Simulation summary

Task: estimate the HSE06 result for InSrB2O6 [R-3, no. 148] (remark: without LO-TO splitting).
Answer: top optical phonon 1266 cm⁻¹

Q: What does PBEsol give for B1 barium oxide (remark: without LO-TO splitting)?
A: The top optical phonon is 95 cm⁻¹.
As measured, it has a highest zone-centre phonon of 146 cm⁻¹ (infrared TO mode).

Task: estimate the PBEsol result for AgScSi [P-6m2, no. 187] (remark: without LO-TO splitting).
Answer: top optical phonon 320 cm⁻¹

Q: What does BEEF-vdW give for GaAl2BSb4 [Pmm2] (remark: without LO-TO splitting)?
A: The top optical phonon is 486 cm⁻¹.

Task: estimate the AM05 result for ordered CsAgSe0.5Te0.5 [P-6m2, no. 187] (in the Rb2Ag2SeTe lattice) (remark: without LO-TO splitting).
Answer: top optical phonon 171 cm⁻¹

Task: estimate the r²SCAN result for MgGaInO4 [Imma, no. 74] (remark: without LO-TO splitting).
Answer: top optical phonon 647 cm⁻¹

Task: estimate the r²SCAN result for Ga2NP [R3m, no. 160] ((0001) in-plane biaxial strain of -1.5%) (remark: without LO-TO splitting).
Answer: top optical phonon 644 cm⁻¹

Task: estimate the r²SCAN result for ordered CuS0.5Te0.5 [R3m, no. 160] (remark: without LO-TO splitting).
Answer: top optical phonon 329 cm⁻¹

Q: What does HSE06 give for GaYLa2 [P4/mmm, no. 123] (remark: without LO-TO splitting)?
A: The top optical phonon is 168 cm⁻¹.

Task: estimate the r²SCAN result for CoNiHg2 [P4/mmm] (remark: not the ground state; without LO-TO splitting).
Answer: top optical phonon 178 cm⁻¹

Task: estimate the MACE-MPA-0 (machine-learned potential) result for CdPbS2 [Pmn21, no. 31] (P = 1 GPa) (remark: without LO-TO splitting).
Answer: top optical phonon 226 cm⁻¹

Task: estimate the PBEsol result for chromium tetraboride [Immm, no. 71] ((001) in-plane biaxial strain of +0.8%) (remark: without LO-TO splitting).
Answer: top optical phonon 955 cm⁻¹

Q: What does HSE12 give for AlRb2H5 [P4/mmm, no. 123] (in the Cs2AlH5 lattice) (remark: without LO-TO splitting)?
A: The top optical phonon is 1479 cm⁻¹.

Q: What does HSE03 give for La2CaTe3 [P-3m1, no. 164] (strained +3.6% in shear between [0001] and [1-100]) (remark: without LO-TO splitting)?
A: The top optical phonon is 187 cm⁻¹.

Task: estimate the PET-MAD-S 1.6 (machine-learned potential) result for Mo2W3Ta2 [R-3m, no. 166] (remark: without LO-TO splitting).
Answer: top optical phonon 217 cm⁻¹

Task: estimate the PBEsol result for AlZr2O [P63/mmc, no. 194] (remark: without LO-TO splitting).
Answer: top optical phonon 471 cm⁻¹

Task: estimate the PBEsol result for TaMoRu3Rh3 [P-6m2] (remark: without LO-TO splitting).
Answer: top optical phonon 251 cm⁻¹

Task: estimate the PBEsol result for Li2SiS3 [Cc, no. 9] (remark: without LO-TO splitting).
Answer: top optical phonon 586 cm⁻¹

Task: estimate the r²SCAN result for cesium lead bromide [Cmcm, no. 63] (remark: without LO-TO splitting).
Answer: top optical phonon 144 cm⁻¹

Q: What does PBEsol give for AuBa2Sb [P4/mmm, no. 123] (remark: without LO-TO splitting)?
A: The top optical phonon is 116 cm⁻¹.

Task: estimate the PBEsol result for Ag3Sc2 [I4/mmm, no. 139] (remark: without LO-TO splitting).
Answer: top optical phonon 229 cm⁻¹

Task: estimate the PET-MAD-S 1.6 (machine-learned potential) result for SnSc4N2S [P-6m2, no. 187] (remark: without LO-TO splitting).
Answer: top optical phonon 458 cm⁻¹

Q: What does r²SCAN+D3(BJ)-ATM give for Cu2SrSiS4 [I-42m, no. 121] ((001) in-plane biaxial strain of +3.6%) (remark: without LO-TO splitting)?
A: The top optical phonon is 512 cm⁻¹.

Task: estimate the PBEsol result for LuScGe2O7 [C2] (remark: without LO-TO splitting).
Answer: top optical phonon 910 cm⁻¹

Task: estimate the PET-OMAD-S+D3(BJ) (machine-learned potential) result for ZrTeS4 [C2/m] (remark: without LO-TO splitting).
Answer: top optical phonon 322 cm⁻¹

Q: What does PBEsol give for Sr2CN2F2 [P-3m1, no. 164] (-0.5% axial strain in the [1-100] direction) (remark: without LO-TO splitting)?
A: The top optical phonon is 2101 cm⁻¹.

Task: estimate the PBEsol result for Y3O4I [P4/mmm, no. 123] (remark: without LO-TO splitting).
Answer: top optical phonon 548 cm⁻¹

Q: What does MACE-MPA-0 (machine-learned potential) give for Nb4B2SnTe [P-6m2] (+2.4% uniaxial strain along [11-20]) (remark: without LO-TO splitting)?
A: The top optical phonon is 471 cm⁻¹.

Q: What does HSE06 give for Bi2Sr2O7 [Imma, no. 74] (remark: without LO-TO splitting)?
A: The top optical phonon is 714 cm⁻¹.

Task: estimate the r²SCAN result for AgYS2 [P212121, no. 19] (remark: without LO-TO splitting).
Answer: top optical phonon 336 cm⁻¹

Q: What does r²SCAN+D3(BJ) give for Sb4Se3 [R-3m] (at 2 GPa) (remark: without LO-TO splitting)?
A: The top optical phonon is 203 cm⁻¹.

Q: What does PBEsol give for ordered PbZnS1.5Se0.5 [R-3m, no. 166] (remark: without LO-TO splitting)?
A: The top optical phonon is 259 cm⁻¹.